Calculations on Bi2 S2 Te1 (No. 12) (uniaxial strain ε = +0.75% along [100]) with r²SCAN+D3(BJ) yield a volume per atom of 28.9 Å³/atom. Calculations on Hg2 Li1 S2 Se2 Tl1 (No. 5) with AM05 (remark: doubtful: it includes the strain energy of another functional's geometry) yield an enthalpy of mixing ΔH_mix from the I4̄2m end members LiHg₂TlS₄ and LiHg₂TlSe₄ of 1.580 meV per atom. With HSE06, we obtain for Al2 In3 P5 (No. 160) a calculated energy band gap of 1.94 eV. In experiments on Al2 In3 P5 (alloy, P63mc), the band gap is 2.23 eV (nanostructure, 300 K, photoluminescence). Calculations on Co1 Pt3 (No. 221) (-3% isotropic strain within the (001) plane) with r2SCAN yield a crystal density of 18.96 g cm⁻³, an avg. NN distance rNN of 2.655 Å, a shortest Co–neighbor distance in the first coordination shell of 2.655 Å, a distance from Co to its farthest first-shell neighbor of 2.744 Å and a strain perpendicular to the (001) plane of 3.425 %.